| compound | symmetry | case | method | remark | result | lab value |
|---|---|---|---|---|---|---|
| Sr2HfTiO6 | Pmm2 | - | MACE-MPA-0 (machine-learned potential) | without LO-TO splitting | highest phonon wavenumber at q = 0 (without LO–TO splitting) 776 cm-1 | - |
| Ge3Sn2C3 | P3m1 | - | PET-OMat-S (machine-learned potential) | - | formation energy per atom 0.75 eV/atom | - |
| SnSi7C8 | Cm | +0.5% biaxial strain in the (001) plane | MACE-MPA-0+D3(BJ) (machine-learned potential) | - | V/N 11.0 Å3/atom | - |
| ZnSnO3 (zinc metastannate) | P2/c | -3% biaxial strain in the (001) plane | HSEsol | - | calculated band gap 0.98 eV | unstrained ZnSnO3 (R-3): band gap 3.7 eV (powder, optical absorption) |
| WHfO4 | Cmmm | +1.2% biaxial strain in the (001) plane | LAK | - | DOS near EF (about ±0.2 eV) 0.696 states/eV per atom | - |
| InAlSb2 | P-4m2 | +1% uniaxial strain along [100], other dimensions held | GW (G₀W₀@LDA) | - | calculated min. direct gap 0.861 eV | - |
| Cd3ZnSe4 | Pm | - | GLLB-SC | - | harmonic mean of the directional hole effective masses 0.320 m₀ | - |
| Na3LiBr4 | P-43m | - | r2SCAN | doubtful | harmonic mean of the directional hole effective masses 1.832 m₀ | - |
| WMoTe4 | - | two-dimensional crystal, +6% uniaxial strain along a shortest lattice vector | HSE03 | - | EA 3.98 eV | - |
| GaB3P4 | P-43m | - | WC | - | B0 139 GPa | - |
| InAl3P2As2 | Pm | +2.4% biaxial strain in the (001) plane | PBE | without LO-TO splitting | highest phonon wavenumber at q = 0 (without LO–TO splitting) 378 cm-1 | - |
| beta-cristobalite silica | I-42d | +1% biaxial strain in the (001) plane, other dimensions held | HSE06@PBE | - | calculated band gap 7.47 eV | unstrained SiO2 (amorphous, fused silica): band gap 8.9 eV |